Computed values

Compound  Space group  System  Functional  Remark  Result  lab value
IrPdO$_4$  Cmmm, No. 65  ε$_{biax}$ = +1.5% in the (001) plane  r2SCAN  -  unit cell dimension a 6.455 angstrom; lattice parameter b 6.471 angstrom; c 3.150 angstrom; density 9.153 g/cm³; average nearest-neighbor distance ⟨d$_{NN}$⟩ 1.962 angstrom; minimum first-shell distance around Pd 2.013 angstrom  -
NbF$_2$Cl$_2$  P2/c, No. 13  pressurized to 4.5 GPa  r²SCAN+rVV10  -  unit cell dimension a 4.400 angstrom; lattice parameter b 7.780 angstrom; c 4.955 angstrom; density 3.951 g/cm³; average nearest-neighbor distance ⟨d$_{NN}$⟩ 2.092 angstrom  -
CuGa2AsS2  I-4m2  -  HSE06  -  unit cell dimension a 3.857 angstrom; c 16.36 angstrom; density 4.668 g/cm³; average nearest-neighbor distance ⟨d$_{NN}$⟩ 2.348 angstrom; minimum first-shell distance around S 2.332 angstrom  -
SnGeSi$_4$  I$\bar{4}$m2, No. 119  -  r2SCAN  -  unit cell dimension a 3.994 angstrom; c 17.05 angstrom; density 3.706 g/cm³; average nearest-neighbor distance ⟨d$_{NN}$⟩ 2.417 angstrom; minimum first-shell distance around Sn 2.554 angstrom; longest center-to-vertex distance in the Sn coordination polyhedron 2.554 angstrom  -
Sn3Si4  R-3m  -  r2SCAN  -  unit cell dimension a 4.197 angstrom; c 72.03 angstrom; density 4.248 g/cm³; average nearest-neighbor distance ⟨d$_{NN}$⟩ 2.505 angstrom  -
Pb$_5$Se$_7$  C2/m, No. 12  -  PBEsol  doubtful  unit cell dimension a 12.48 angstrom; c 13.33 angstrom  -
Al$_3$B$_4$N$_7$  R3m, No. 160  pressurized to 5 GPa  r2SCAN  -  unit cell dimension a 2.791 angstrom; c 48.02 angstrom; density 3.417 g/cm³; average nearest-neighbor distance ⟨d$_{NN}$⟩ 1.611 angstrom; minimum first-shell distance around Al 1.776 angstrom; longest center-to-vertex distance in the Al coordination polyhedron 1.863 angstrom  -
VRhZn  P4/nmm, No. 129  ε$_{biax}$ = -2% in the (001) plane  r2SCAN  -  unit cell dimension a 2.914 angstrom; c 9.342 angstrom; density 9.180 g/cm³; average nearest-neighbor distance ⟨d$_{NN}$⟩ 2.561 angstrom; minimum first-shell distance around Zn 2.611 angstrom; longest center-to-vertex distance in the Zn coordination polyhedron 3.228 angstrom  -
ordered Al$_{0.5}$Ga$_{0.5}$P$_{0.25}$As$_{0.75}$  Pmm2, No. 25  -  HSE06  -  unit cell dimension a 3.982 angstrom; lattice parameter b 3.981 angstrom; c 11.25 angstrom; density 4.181 g/cm³; average nearest-neighbor distance ⟨d$_{NN}$⟩ 2.429 angstrom  -
Rb$_3$LaCl$_6$  R$\bar{3}$, No. 148  -  HSE06  -  unit cell dimension a 8.239 angstrom; c 19.92 angstrom; density 2.586 g/cm³; average nearest-neighbor distance ⟨d$_{NN}$⟩ 2.945 angstrom  -
SrPdAgGe2  F222  -  r2SCAN  -  unit cell dimension a 6.297 angstrom; lattice parameter b 6.315 angstrom; c 10.34 angstrom; density 7.225 g/cm³; average nearest-neighbor distance ⟨d$_{NN}$⟩ 2.721 angstrom; mean nearest-neighbour (NN) distance of palladium for a coordination number of 4 2.595 angstrom  -
hafnium tungstate  P$\bar{3}$m1, No. 164  ε$_{biax}$ = +0.8% in the (0001) plane  HSE06+D3  -  unit cell dimension a 5.890 angstrom; c 6.096 angstrom; density 6.112 g/cm³; average nearest-neighbor distance ⟨d$_{NN}$⟩ 1.791 angstrom; minimum first-shell distance around W 1.718 angstrom; longest center-to-vertex distance in the W coordination polyhedron 1.796 angstrom  -
ordered In$_{0.6}$Al$_{0.4}$P$_{0.4}$Sb$_{0.6}$  R3m, No. 160  -  r2SCAN  -  unit cell dimension a 4.321 angstrom; c 53.62 angstrom; density 4.745 g/cm³; average nearest-neighbor distance ⟨d$_{NN}$⟩ 2.607 angstrom; minimum first-shell distance around In 2.561 angstrom; longest center-to-vertex distance in the In coordination polyhedron 2.801 angstrom  -
In2GeTe  I-42d  -  r2SCAN  -  unit cell dimension a 6.394 angstrom; c 12.81 angstrom; density 5.449 g/cm³; average nearest-neighbor distance ⟨d$_{NN}$⟩ 2.699 angstrom; minimum first-shell distance around In 2.618 angstrom; longest center-to-vertex distance in the In coordination polyhedron 2.943 angstrom  -
CuSi  Immm  at 7.5 GPa  r2SCAN  -  unit cell dimension a 2.479 angstrom; lattice parameter b 3.552 angstrom; c 11.90 angstrom; density 5.809 g/cm³; average nearest-neighbor distance ⟨d$_{NN}$⟩ 2.370 angstrom; minimum first-shell distance around Cu 2.389 angstrom  -
Cs2NaZnF6  Fm-3m  at 8 GPa  r2SCAN  -  unit cell dimension a 8.328 angstrom; density 5.385 g/cm³; average nearest-neighbor distance ⟨d$_{NN}$⟩ 2.165 angstrom; minimum first-shell distance around Cs 2.948 angstrom; longest center-to-vertex distance in the Cs coordination polyhedron 2.948 angstrom; ΔV/V$_0$ -12.30 %  -
zinc-blende germanium carbide  -  -  r2SCAN  -  unit cell dimension a 4.571 angstrom; density 5.888 g/cm³; average nearest-neighbor distance ⟨d$_{NN}$⟩ 1.979 angstrom; mean nearest-neighbour (NN) distance of germanium for a coordination number of 4 1.979 angstrom  -
n = 2 Ruddlesden–Popper Ba$_3$Hf$_2$S$_7$  -  -  r2SCAN  -  unit cell dimension a 4.975 angstrom; c 25.66 angstrom; density 5.194 g/cm³; average nearest-neighbor distance ⟨d$_{NN}$⟩ 2.685 angstrom  -
Rh$_2$Ni$_2$Mg$_3$In  Fmmm, No. 69  ε$_{biax}$ = +3% in the (100) plane  r2SCAN  -  unit cell dimension a 6.091 angstrom; lattice parameter b 8.837 angstrom; c 8.970 angstrom; density 7.029 g/cm³; average nearest-neighbor distance ⟨d$_{NN}$⟩ 2.683 angstrom; minimum first-shell distance around Rh 2.683 angstrom  -
delta-GaSe  P63mc  +2% uniaxial strain along [1-100]  r²SCAN+D3(BJ)  -  unit cell dimension a 3.807 angstrom; c 32.04 angstrom; density 4.973 g/cm³; average nearest-neighbor distance ⟨d$_{NN}$⟩ 2.445 angstrom; minimum first-shell distance around Se 2.459 angstrom; longest center-to-vertex distance in the Se coordination polyhedron 2.475 angstrom  unstrained GaSe (phase not stated): density = 5.03 g/cm³ (298 K); unstrained GaSe (δ, P63mc): a = 3.755, c = 31.99 Å (single crystal, X-ray diffraction)
RuIn$_2$  Fddd, No. 70  pressurized to 3 GPa  r2SCAN  -  unit cell dimension a 5.170 angstrom; lattice parameter b 8.775 angstrom; c 9.466 angstrom; density 10.23 g/cm³; average nearest-neighbor distance ⟨d$_{NN}$⟩ 2.776 angstrom; ⟨d$_{NN}$⟩ (In site, 10-fold coordination) 2.896 angstrom  -
RbKPdH$_2$  I4mm, No. 107  -  r2SCAN  -  unit cell dimension a 4.211 angstrom; c 12.55 angstrom; density 3.477 g/cm³; average nearest-neighbor distance ⟨d$_{NN}$⟩ 2.168 angstrom  -
ordered Ga$_{0.5}$Al$_{0.5}$P  R3m, No. 160  -  r2SCAN  -  unit cell dimension a 3.862 angstrom; c 18.92 angstrom; density 3.234 g/cm³; average nearest-neighbor distance ⟨d$_{NN}$⟩ 2.365 angstrom; minimum first-shell distance around Ga 2.366 angstrom; longest center-to-vertex distance in the Ga coordination polyhedron 2.366 angstrom  -
AuSiAs  R3m, No. 160  under uniaxial strain of -3% in the [11$\bar{2}$0] direction  r2SCAN  -  unit cell dimension a 3.636 angstrom; c 17.73 angstrom; density 7.497 g/cm³; average nearest-neighbor distance ⟨d$_{NN}$⟩ 2.326 angstrom; minimum first-shell distance around Au 2.314 angstrom; longest center-to-vertex distance in the Au coordination polyhedron 2.489 angstrom  -
BaCu$_2$HfSe$_4$  I222, No. 23  -  r2SCAN  -  unit cell dimension a 6.415 angstrom; lattice parameter b 7.863 angstrom; c 8.623 angstrom; density 5.794 g/cm³; average nearest-neighbor distance ⟨d$_{NN}$⟩ 2.471 angstrom  -
TlLiCd$_3$O$_4$  Cm, No. 8  -  r2SCAN  -  unit cell dimension a 11.99 angstrom; lattice parameter b 3.641 angstrom; c 8.602 angstrom; density 7.439 g/cm³; average nearest-neighbor distance ⟨d$_{NN}$⟩ 2.139 angstrom; cell angle beta (conventional cell) 133.3 °  -
Ba$_2$AuO$_2$Cl  R$\bar{3}$m, No. 166  -  HSE06  -  unit cell dimension a 4.300 angstrom; c 29.31 angstrom; density 5.722 g/cm³; average nearest-neighbor distance ⟨d$_{NN}$⟩ 2.412 angstrom; mean nearest-neighbour (NN) distance of gold for a coordination number of 2 1.999 angstrom  -
Sr$_4$SbBr$_5$  C2/m, No. 12  -  r2SCAN  -  unit cell dimension a 19.62 angstrom; lattice parameter b 4.649 angstrom; c 8.943 angstrom; density 3.742 g/cm³; average nearest-neighbor distance ⟨d$_{NN}$⟩ 3.126 angstrom; cell angle beta (conventional cell) 108.5 °  -
RbLiCd3O4  Cm  +0.5% uniaxial strain along [010]  HSE06  -  unit cell dimension a 11.99 angstrom; lattice parameter b 3.700 angstrom; c 8.687 angstrom; density 5.832 g/cm³; average nearest-neighbor distance ⟨d$_{NN}$⟩ 2.180 angstrom; minimum first-shell distance around Li 1.968 angstrom  -
Ga$_5$AlAs$_4$Sb$_2$  P3m1, No. 156  -  r2SCAN  -  unit cell dimension a 4.107 angstrom; c 20.35 angstrom; density 5.131 g/cm³; average nearest-neighbor distance ⟨d$_{NN}$⟩ 2.490 angstrom  -
SrHgSn  P6$_3$mc, No. 186  under uniaxial strain of -1% in the [0001] direction  r2SCAN  -  unit cell dimension a 4.940 angstrom; c 8.274 angstrom; density 7.728 g/cm³; average nearest-neighbor distance ⟨d$_{NN}$⟩ 3.056 angstrom; minimum first-shell distance around Sr 3.308 angstrom; longest center-to-vertex distance in the Sr coordination polyhedron 4.137 angstrom  -
rhombohedral germanium monoselenide  -  -  PBEsol  -  unit cell dimension a 3.918 angstrom; c 9.893 angstrom; density 5.742 g/cm³; average nearest-neighbor distance ⟨d$_{NN}$⟩ 2.661 angstrom; mean nearest-neighbour (NN) distance of selenium for a coordination number of 6 2.806 angstrom  c = 10.01 Å (powder XRD); GeSe (orthorhombic, Pnma): density = 5.6 g/cm³ (298 K)